DFT results

MgInAlO4 (space group R3m)
functional: HSE03
calculated largest eigenvalue gap in the neighborhood of the Fermi level: 4.055 eV
calculated ε(lowest unoccupied) − ε(highest occupied): 4.055 eV

WMoO6 (space group P4/n)
functional: LAK
calculated largest eigenvalue gap in the neighborhood of the Fermi level: 1.375 eV
calculated ε(lowest unoccupied) − ε(highest occupied): 1.375 eV

ordered Hf0.25Ti0.75O2 (space group Cm), Bi(Ti) (site 1 of 3), 1 of 9 replaced
functional: HSE06
calculated largest eigenvalue gap in the neighborhood of the Fermi level: 1.693 eV
calculated ε(lowest unoccupied) − ε(highest occupied): 0.920 eV
net spin magnetic moment per cell: 1 μ_B
largest local magnetic moment (spin contribution): 0.127 μ_B

Mg2N4SiSn (space group I-4), Ge(Si), 1 of 4 replaced
functional: PBEsol
calculated largest eigenvalue gap in the neighborhood of the Fermi level: 2.174 eV
calculated ε(lowest unoccupied) − ε(highest occupied): 2.174 eV

ordered In0.5Ga0.5P (space group P3m1)
functional: HSE06
calculated largest eigenvalue gap in the neighborhood of the Fermi level: 1.630 eV
calculated ε(lowest unoccupied) − ε(highest occupied): 1.630 eV
experiment: In0.5Ga0.5P (alloy, F-43m): band gap = 1.9 eV (295 K)

Ge4N4OS (space group Cm), neutral Ge interstitial, 30-atom cell
functional: PBE0
remark: doubtful
calculated largest eigenvalue gap in the neighborhood of the Fermi level: 2.854 eV

O5Ta2 (space group Cmmm)
functional: HSE06@PBE
calculated largest eigenvalue gap in the neighborhood of the Fermi level: 3.931 eV
calculated ε(lowest unoccupied) − ε(highest occupied): 3.931 eV
experiment: O5Ta2 (Amm2): band gap = 4.0 eV (powder, diffuse reflectance)

AgBiCs2F6 (space group Fm-3m), Zn(Ag), 1 of 4 replaced
functional: WC
calculated largest eigenvalue gap in the neighborhood of the Fermi level: 1.642 eV
calculated ε(lowest unoccupied) − ε(highest occupied): 0.000 eV

CdO3Zr (space group R3c)
functional: PBE
calculated largest eigenvalue gap in the neighborhood of the Fermi level: 2.700 eV
calculated ε(lowest unoccupied) − ε(highest occupied): 2.700 eV

TaNbO5 (space group Pm)
functional: r2SCAN
calculated largest eigenvalue gap in the neighborhood of the Fermi level: 2.133 eV
calculated ε(lowest unoccupied) − ε(highest occupied): 2.133 eV

3C-CSi (space group F-43m), B(Si), 1 of 27 replaced
functional: LDA
calculated largest eigenvalue gap in the neighborhood of the Fermi level: 1.258 eV
calculated ε(lowest unoccupied) − ε(highest occupied): 0.000 eV
experiment: undoped CSi (zincblende, F-43m): band gap = 2.42 eV (300 K, indirect)

Ge2N4Si (space group P2_1/m)
functional: HSE06@PBE
calculated largest eigenvalue gap in the neighborhood of the Fermi level: 4.155 eV
calculated ε(lowest unoccupied) − ε(highest occupied): 4.155 eV

Ga2InN3 (space group I-4m2), with +2% equibiaxial strain parallel to (001) in the ordered crystal's frame
functional: HSE06@PBE
calculated largest eigenvalue gap in the neighborhood of the Fermi level: 1.744 eV
calculated ε(lowest unoccupied) − ε(highest occupied): 1.744 eV

Mo2SSe3 (space group P3m1), neutral S vacancy, 24-atom cell
functional: GFN1-xTB (tight binding)
remark: doubtful: it relaxed to a cell whose proportions differ from the given one's by over 8%
calculated largest eigenvalue gap in the neighborhood of the Fermi level: 0.387 eV
calculated ε(lowest unoccupied) − ε(highest occupied): 0.387 eV

Al4As5Ga4P3 (space group Pm), Si(P) (next to 2 Al and 2 Ga), 1 of 6 replaced
functional: PBEsol
calculated largest eigenvalue gap in the neighborhood of the Fermi level: 0.817 eV
calculated ε(lowest unoccupied) − ε(highest occupied): 0.000 eV

GeN2OSi (space group Cm), Bi(Ge), with 25% bismuth
functional: LAK
calculated largest eigenvalue gap in the neighborhood of the Fermi level: 2.621 eV
calculated ε(lowest unoccupied) − ε(highest occupied): 0.761 eV

SSb2SeTe, two-dimensional crystal
functional: PBE0@PBE
calculated largest eigenvalue gap in the neighborhood of the Fermi level: 1.702 eV
calculated ε(lowest unoccupied) − ε(highest occupied): 1.702 eV

AlGaIn2O6 (space group P-6m2)
functional: PBE
calculated largest eigenvalue gap in the neighborhood of the Fermi level: 1.838 eV
calculated ε(lowest unoccupied) − ε(highest occupied): 1.838 eV

ordered AlAs0.5P0.5 (space group P-4m2), neutral As(P), calculated in a cell of 32 atoms
functional: PBEsol
calculated largest eigenvalue gap in the neighborhood of the Fermi level: 1.132 eV
calculated ε(lowest unoccupied) − ε(highest occupied): 1.132 eV

Ru2GeSi (space group P21), Mn substituting for Ru (next to 3 Ge, 6 Ru and 4 Si), 1 in 16
functional: HSEsol
calculated largest eigenvalue gap in the neighborhood of the Fermi level: 0.374 eV
calculated ε(lowest unoccupied) − ε(highest occupied): 0.374 eV
experiment: undoped RuSi0.5Ge0.5 (alloy, P213): band gap = 0.2 eV (electrical transport)

MoS2Se2W (space group P-6m2)
functional: HSE06@PBE
calculated largest eigenvalue gap in the neighborhood of the Fermi level: 0.963 eV
calculated ε(lowest unoccupied) − ε(highest occupied): 0.963 eV
experiment: MoS2Se2W (alloy, P63/mmc): optical gap = 1.74 eV (nanostructure, UV-Vis absorbance)

Ga2In2S3Se (space group P3m1), at a (0001) biaxial strain of +1.5%
functional: PBE+D4
calculated largest eigenvalue gap in the neighborhood of the Fermi level: 0.554 eV
calculated ε(lowest unoccupied) − ε(highest occupied): 0.554 eV

half-Heusler RuSbTa
functional: HSE06@PBE
calculated largest eigenvalue gap in the neighborhood of the Fermi level: 1.402 eV
calculated ε(lowest unoccupied) − ε(highest occupied): 1.402 eV

anatase HfO2 (space group I4_1/amd)
functional: PBE
calculated largest eigenvalue gap in the neighborhood of the Fermi level: 4.544 eV
calculated ε(lowest unoccupied) − ε(highest occupied): 4.544 eV
experiment: HfO2 (phase not stated): band gap = 5.55 eV